CdIn [P6̄m2] by LDA -> volume 23.0 Å³/atom
Co₆ZrSiGe₅ [P6̄m2] by PET-OMat-S (machine-learned potential) -> lowest optical phonon at the zone centre (negative if imaginary) -83.46 cm⁻¹
NbZr₃O₈ [P4̄m2], external pressure of 1.5 GPa by PBEsol -> change in volume -0.759 %
HfZrO₄ [P4̄m2] by GW (G0W0 from LDA) -> calculated smallest direct gap 6.129 eV
TiVMnCu [P4mm] by PET-OMat-S (machine-learned potential) -> energy of formation -0.12 eV/atom
Ge₅Si₃ [P3m1] by HSE06@PBE -> calculated smallest direct gap 0.951 eV
fcc Al by PBEsol+D3(BJ) -> density of states within about 0.2 eV of the Fermi level 0.396 states/eV per atom, shear modulus (Hill average) 38.54 GPa, Young's modulus (Hill average) 101.4 GPa, energy relative to the P63/mmc structure -15.13 meV/atom, Poisson's ratio (Hill average) 0.315, longitudinal speed of sound in a polycrystal 7.059 km/s; vs experiment: shear modulus 26 GPa (typical value), Young's modulus 70 GPa (thin rod), Poisson's ratio 0.33 (fcc), longitudinal speed of sound 6320 m/s (acoustic wave velocities)
GaSb [I4̄m2] by PET-MAD-S 1.6 (machine-learned potential) (remark: without LO-TO splitting) -> top optical phonon 143 cm-1; vs experiment: GaSb (zinc blende, F-43m): highest zone-centre phonon 225.6 cm⁻¹ (Raman scattering)
wurtzite GaN [P6₃mc] by HSE06 -> calculated band gap 2.94 eV; vs experiment: band gap 3.39 eV (bulk)
beta-cristobalite SiO₂ [I4̄2d] by HSE06@PBE -> calculated smallest direct gap 7.540 eV; vs experiment: SiO2 (P42/mnm): optical gap 8.75 eV (single crystal, 290 K, optical absorption threshold)
Ta₂MoCo₉ [R3m], (0001) biaxial strain, ε = -1.6% by EAM (force field) -> energy relative to the unstrained cell 7.689 meV/atom, mean in-plane stress, positive in tension -6.537 GPa
lonsdaleite (C) by GFN1-xTB (tight binding) -> lowest optical phonon at the zone centre (negative if imaginary) 522.2 cm⁻¹
Ti2NbTaSi4 [Pmmm], -0.8% biaxial strain in the (010) plane by PET-OMAD-S (machine-learned potential) -> energy relative to the unstrained cell 2.134 meV/atom, mean in-plane stress, positive in tension -2.893 GPa
GaAl₂N₃ [P3̄m1] by LDA -> calculated smallest direct gap 2.491 eV; vs experiment: GaAl2N3 (alloy, P63mc): band gap 4.87 eV (film, optical transmittance and reflectance)
Hf₄Cr₂CN [P3̄m1] by TPSS (remark: doubtful: it includes the strain energy of another functional's geometry) -> energy of formation -0.47 eV/atom
MoTe2, sheet, +0.5% biaxial strain in its plane by MS2 -> ionization energy 5.02 eV
La2ScAlO6 [P4/mmm] by r2SCAN -> hole mass (harmonic mean over directions) 0.758 m_e
L10 NiFe [P4/mmm], +1% uniaxial strain along [100] by LDA -> density of states within about 0.2 eV of the Fermi level 0.667 states/eV per atom, mean Fermi velocity 4.317 10⁵ m/s, spin polarisation near the Fermi level -46.16 %, largest spin moment on one atom 2.585 μB; vs experiment: unstrained Fe0.5Ni0.5 (alloy, Fm-3m): ordered moment 2.54 μB (single crystal, for Fe, 300 K, disordered, neutron scattering)
FeRu₃PtNi₃ [P4̄m2] by r2SCAN -> density of states within about 0.2 eV of the Fermi level 1.022 states/eV per atom, spin polarisation near the Fermi level -12.09 %, largest spin moment on one atom 2.871 μB
WMoO₆, atomically thin sheet, in-plane strain: +2.4%, biaxial by PBEsol -> calculated smallest direct gap 2.669 eV
In2Ga2Se3Te [Fmm2] by PBEsol -> energy of formation -0.41 eV/atom
Ti₂Nb₃N₅ [R3̄m], (112̄0) biaxial strain, ε = -1% by MACE-MPA-0 (machine-learned potential) -> volume 10.2 Å³/atom
Tl₂Ga₂SSe₃ [P3m1] by PBE+D3(BJ) -> volume 26.7 Å³/atom
Li₂NbSbO₆ [R3] by PBE0@PBE -> calculated band gap 5.18 eV
SnGeO2 [Pnma] by r2SCAN+rVV10 (remark: doubtful: it includes the strain energy of another functional's geometry) -> energy of formation -1.32 eV/atom
Pt₄Tl₂Bi₃Br₃, atomically thin sheet by vdW-DF-cx (remark: doubtful) -> electron affinity 3.84 eV
Zr₄GeBi₇ [Pm] by r2SCAN -> density 10.18 g/cm³, mean distance to the nearest neighbour 3.025 Å, lattice constant a 7.615 Å, lattice constant b 4.105 Å, lattice constant c 9.922 Å, β of the conventional cell 90.75 °
1T-SnSe₂ [P3̄m1] by B3LYP -> calculated band gap 1.38 eV; vs experiment: band gap 1.0 eV (1T layered hexagonal (trigonal), optical absorption)
Cs2PtC2 [P-3m1], +4.5% uniaxial strain along [0001] by PET-OMat-S (machine-learned potential) -> volume 31.3 Å³/atom; vs experiment: unstrained Cs2PtC2 (P-3m1): volume 28.71 Å³/atom (diffraction)
Sn₂S₃Te [R3̄m], uniaxial [112̄0] strain of +1% by PBEsol -> volume 25.6 Å³/atom
HfZr₃O₈ [P4̄m2], [110], [001] shear strain component = +1.8% by PBE -> calculated smallest direct gap 4.186 eV
Pb2ZrTiO6 [P4mm] by PBE (remark: doubtful) -> mean electron mass 0.91 m_e